[PBEsol] WCo₂Zn (P4/mmm, no. 123) (remark: without LO-TO splitting): highest phonon wavenumber at q = 0 (without LO–TO splitting) = 275 1/cm
[r2SCAN] Pd₃InSn₂ (P6̄m2, no. 187), pressurized to 2 GPa: computed bandgap = 0.00 eV
[HSE06] Ta₂Pd₃Pt₃ (Pmmm, no. 47): average volume per atom = 15.3 A^3/atom
[r2SCAN] YAu2Ga2 (P4/nmm) (remark: doubtful: it includes the strain energy of another functional's geometry): heat of formation = -0.68 eV/atom
[r2SCAN] FeRh2Al4 (I4/mmm): average volume per atom = 14.1 A^3/atom
[optB88-vdW] Y₃Ir₂AgIn₃ (P6̄2m, no. 189), pressurized to 4 GPa: density of states N(E) averaged over approximately EF ± 0.2 eV = 0.652 states/eV per atom
[r2SCAN] V₂CrFe (Fm3̄m, no. 225) (remark: doubtful: a missing or small moment may come from starting with too little spin, or none): stiffness matrix element C44 = 87.03 GPa
[GAM] W₂Fe₃Sb (P6₃/mmc, no. 194): density of states N(E) averaged over approximately EF ± 0.4 eV = 0.733 states/eV per atom, spin polarization near EF = -29.70 %, largest atomic spin magnetic moment = 2.433 μB
[PBEsol+DMFT] Pt₄Co₂PdNi (Amm2, no. 38): computed bandgap = 0.00 eV
[SevenNet-l3i5 (machine-learned potential)] magnesium niobate (MgNb₂O₆) (P3̄1m, no. 162) (remark: without LO-TO splitting): highest phonon wavenumber at q = 0 (without LO–TO splitting) = 681 1/cm [lab value: MgNb2O6 (Pbcn): highest zone-centre phonon = 906.8 cm⁻¹ (powder, doped, Raman)]
[HSE06] KRbU2O6 (Fm-3m) (remark: doubtful: the result may have an error that comes from the set-up or the analysis): 50th-percentile optical transition energy = 10.40 eV
[MS-B86bl] Ge₅Se₆ (R3̄m, no. 166) (remark: doubtful: it includes the strain energy of another functional's geometry): heat of formation = -0.13 eV/atom
[PBEsol] MgHg2S3 (Cc): conduction-band effective mass = 0.09 m_e
[TASK] Co₄CuAl₃ (R3̄m, no. 166): density of states N(E) averaged over approximately EF ± 0.2 eV = 0.560 states/eV per atom
[r2SCAN] Ni₈FeCo (Cmmm, no. 65): density of states N(E) averaged over approximately EF ± 0.2 eV = 0.957 states/eV per atom, spin polarization near EF = -71.70 %, largest atomic spin magnetic moment = 3.047 μB
[PBEsol+D3(BJ)] C₁₇H₁₃F₃O₅S (P1̄, no. 2), pressurized to 2 GPa: computed minimum direct energy gap = 1.590 eV
[HISS] SrPtH₄ (Immm, no. 71), applied [001]–[100] shear of +2.25%: conduction-band effective mass = 0.30 m_e
[r²SCAN+D3(BJ)-ATM] pentaniobium trisilicide (Nb₅Si₃) (I4/mcm, no. 140), pressurized to 4 GPa: density of states N(E) averaged over approximately EF ± 0.4 eV = 0.384 states/eV per atom
[vdW-DF-cx] cubic cesium silver antimony chloride: average volume per atom = 30.4 A^3/atom [lab value: volume = 30.32 Å³/atom (213 K, diffraction)]
[r²SCAN+SOC] Sc4Sb2PTe (P4/mmm): density of states N(E) averaged over approximately EF ± 0.2 eV = 0.265 states/eV per atom
[PET-MAD-S 1.6 (machine-learned potential)] TaMoW4 (C2/m): shear modulus (VRH average) = 107.1 GPa, Hill Young's modulus EH = 274.6 GPa, isotropic Poisson ratio (VRH) = 0.283, polycrystalline longitudinal sound velocity = 4.518 km s⁻¹, polycrystalline shear wave velocity = 2.487 km s⁻¹, elastic Debye temperature θD = 326.2 K
[r²SCAN+D3(BJ)] C₆H₆I₂N₂O (P1̄, no. 2): conduction-band effective mass = 2.66 m_e
[vdW-DF-cx] MgIn₂ (I4/mmm, no. 139), +4.5% strain along [110], no Poisson relaxation (remark: doubtful: the differences between the cells may be largely numerical noise or rounding; without LO-TO splitting): highest phonon wavenumber at q = 0 (without LO–TO splitting) = 184 1/cm
[PET-OMat-S (machine-learned potential)] TaCo₄Ge₅ (P4/mmm, no. 123): lowest zone-center optical phonon frequency (negative if imaginary) = 27.50 1/cm